Computed values

lisitsynite (KBSi2O6), +3% axial strain in the [001] direction; HSE06@PBE; computed smallest direct gap 7.323 eV
Rb2TaNbO6 (Pmm2), at 20 GPa; HSE06@PBE; computed band gap 3.71 eV
Gd2Au3In5 (P-4m2); PBE+U; volume 24.9 Å³/atom
Na4H3F (Pm-3m), +1% uniaxial strain along [110]; rev-vdW-DF2; energy relative to the unstrained cell 0.232 meV/atom; uniaxial stress, positive in tension 0.537 GPa
Hg2AsBr (P3m1); PET-MAD-S 1.6 (machine-learned potential); lowest optical phonon at the zone centre (negative if imaginary) 12.16 cm⁻¹
body-centered cubic silver; GGA-PBEsol; volume 16.8 Å³/atom [observed: Ag (Fm-3m): volume = 17.05 Å³/atom (293 K, diffraction)]
In2Ga3P5 (R3m); GGA-PBEsol; computed band gap 0.78 eV [observed: Ga0.6In0.4P (alloy, F-43m): band gap = 1.85 eV (approximate; 30-35 nm film made by In ion implantation of GaP(111) and annealing)]
SrPbTi2O6 (Pmm2), shear strain of +1.5% between the [001] and [100] directions; r²SCAN; mean distance to the nearest neighbour 2.010 Å; shortest distance from O to its first shell of neighbours 1.797 Å; longest distance from O to its first shell of neighbours 1.998 Å
Cd2AsCl (P3m1), -1% uniaxial strain along [0001]; MACE-MPA-0 (machine-learned potential) (remark: doubtful: it relaxed to a cell whose proportions differ from the given one's by over 8%); volume 31.7 Å³/atom
YAg (Pm-3m); GGA-PBE; density 6.757 g/cm³; mean distance to the nearest neighbour 3.155 Å; lattice constant a 3.643 Å; mean distance from the Y site to its 8 nearest neighbours 3.155 Å [observed: a = 3.62 Å (CsCl type, 298 K)]
InGaPAs (P-4m2), biaxially strained by -1.2% in the (110) plane; PET-OMat-S (machine-learned potential) (remark: without LO-TO splitting); highest zone-center phonon 332 cm-1
ZrNb2H4 (I41/a); MACE-MPA-0 (machine-learned potential); lowest optical phonon at the zone centre (negative if imaginary) 118.8 cm⁻¹